Calculated properties

BiKS2 [R-3m, No. 166], lattice parameters set to TlBiS2 values / PBE0@PBE / calculated energy band gap 2.75 eV [observed: BiKS2 (R-3m): optical gap 1.55 eV (at room temperature, by diffuse reflectance, on a powder)]
GeS [Cmcm, No. 63] / rev-vdW-DF2 / calculated energy band gap 0.42 eV [observed: GeS (orthorhombic layered, Pnma): band gap 1.69 eV (80 K, optical absorption)]
Ni2Pd3Co [C2/m, No. 12], -4.5% [001] uniaxial strain / DFT (LDA) / longest Pd–X distance (X = first-shell neighbor) 2.700 Å / ⟨ε⊥⟩ 1.681 %
AuSb3 [P4/mmm, No. 123] / DFT-PBEsol / enthalpy of formation 0.08 eV/atom